Calculated properties

compound & symmetry & case & theory & remark & result & measured \\
\hline
YTi2NbO8 & I-4 & - & MACE-MPA-0 (machine-learned potential) & - & elastic stiffness c11 270.3 GPa; elastic stiffness c12 196.9 GPa; elastic stiffness c13 108.3 GPa; elastic stiffness c33 191.8 GPa; elastic stiffness c44 -13.52 GPa & - \\
Li2TaNbO6 & C2/m & - & GGA-PBEsol & doubtful & conduction-band effective mass 3.53 m_e & - \\
SnGeSb4Te8 & - & two-dimensional crystal, uniaxially strained by +2% along a shortest lattice vector & rev-vdW-DF2 & - & E_vac − E_VBM 4.87 eV & - \\
MgCu6Zn & P4/mmm & - & r²SCAN & - & density of states N(E) averaged over approximately EF ± 0.2 eV 0.282 states/eV per atom & - \\
corundum-type diindium trioxide & - & - & GGA-PBEsol & - & cell volume per atom 12.8 Å3/atom & volume = 12.61 Å³/atom (diffraction) \\
Cd4HgSe2Te3 & Imm2 & - & GGA-PBEsol & - & formation enthalpy -0.39 eV atom⁻¹ & - \\
HfWO5 & Cm & +0.5% (100) biaxial strain & PET-OMAD-S (machine-learned potential) & - & cell volume per atom 14.2 Å3/atom & - \\
Mn2ZrTiO6 & R3 & +3.6% biaxial strain in the (0001) plane & HSE & not the ground state & magnetic moment per atom 1.00 μ_B/atom & - \\
GeHf2O6 & C222 & under an applied pressure of 0.5 GPa & GGA-PBE & - & calculated energy gap 4.48 eV & - \\
Li3In2Bi2 & C2/m & - & GGA-PBE & - & density of states N(E) averaged over approximately EF ± 0.2 eV 0.299 states/eV per atom & - \\
CdInGe & F-43m & - & GGA-PBE & - & cell volume per atom 26.1 Å3/atom & - \\
Ge2Sb2Se2Te3 & Cm & - & MACE-MPA-0 (machine-learned potential) & - & cell volume per atom 30.3 Å3/atom & - \\
MnZnS2 & Cm & +2% (010) biaxial strain & HSE & - & largest single-site spin moment (m_max) 4.371 μB & - \\
MgAl & R-3m & - & GGA-PBE & - & cell volume per atom 19.5 Å3/atom & - \\
L12 WCo3 & - & - & GGA-PBEsol & - & mass per unit volume 13.38 g/cm3; ⟨dNN⟩ 2.511 angstrom; a-axis lattice constant 3.550 angstrom; W-site bond length averaged over the 12 nearest neighbours 2.511 angstrom & - \\
VCrCl6 & - & two-dimensional crystal, uniaxial ΔL/L0 = -1% along the in-plane direction orthogonal to a shortest lattice vector & PET-OMat-S (machine-learned potential) & - & ΔE vs. the undeformed cell 0.350 meV per atom; uniaxial membrane stress (negative in compression) -0.286 N/m & - \\
Mg4SeTe3 & P3m1 & - & SCAN & - & mh* (harmonic average over directions) 0.563 m_e & - \\
L12 ScPd3 & Pm-3m & - & SevenNet-0 (machine-learned potential) & - & compression modulus 143 GPa & - \\
WReSTe3 & P3m1 & - & PET-OMat-S (machine-learned potential) & doubtful: it includes the strain energy of another functional's geometry & formation enthalpy -0.03 eV atom⁻¹ & - \\
NbTi3Si2Ge2 & Pmmm & under uniaxial strain of -2% in the [001] direction & GGA-PBEsol & - & cell volume per atom 15.2 Å3/atom & - \\
Al3Sb2P & I-4m2 & - & PET-OMat-S (machine-learned potential) & - & cell volume per atom 26.8 Å3/atom & - \\
VMnNiGe & F-43m & under an applied pressure of 16 GPa & GGA-PBE & - & magnetic moment per atom 0.44 μ_B/atom & - \\
Sr2NbZrO6 & P4/mmm & - & GGA-PBE & - & lowest zone-center optical phonon frequency (negative if imaginary) 27.38 1/cm & - \\
HfZrSiGeTe8 & - & two-dimensional crystal, uniaxially strained by -1% along a shortest lattice vector & r²SCAN & - & mh* (harmonic average over directions) 0.231 m_e; ΔE vs. the undeformed cell 0.850 meV per atom; uniaxial membrane stress (negative in compression) -0.749 N/m & - \\
Cs4PCl & P-6m2 & - & r²SCAN & - & calculated direct band gap 0.973 eV & - \\
Zn6Sb3As & R-3m & - & HSE03 & - & calculated energy gap 0.00 eV & - \\
Hf3Ti2MoN6 & Pm & -0.8% (010) biaxial strain & MACE-MPA-0 (machine-learned potential) & - & ΔE vs. the undeformed cell 1.771 meV per atom; mean in-plane stress σ∥ (positive = tensile) -3.335 GPa & - \\
Li8BaSrB4O12 & Cmmm & - & GGA-PBE & - & mass per unit volume 2.890 g/cm3; ⟨dNN⟩ 1.669 angstrom; a-axis lattice constant 12.63 angstrom; b-axis lattice constant 12.99 angstrom; c-axis lattice parameter 3.612 angstrom; Ba-site bond length averaged over the 6 nearest neighbours 2.693 angstrom & - \\
skutterudite iridium triantimonide & - & - & revTPSS & - & cell volume per atom 24.9 Å3/atom & volume = 24.76 Å³/atom (diffraction) \\
Zn3S4 & Fd-3m & with the lattice vectors of Co3S4 & GGA-PBE & - & calculated energy gap 0.00 eV & - \\
tin(IV) oxide & P42/nmc & - & optB88-vdW & - & calculated energy gap 0.69 eV & SnO2 (rutile, P42/mnm): band gap = 3.7 eV \\
PtNiAl3 & P3m1 & - & GGA-PBEsol & - & density of states N(E) averaged over approximately EF ± 0.2 eV 0.209 states/eV per atom & - \\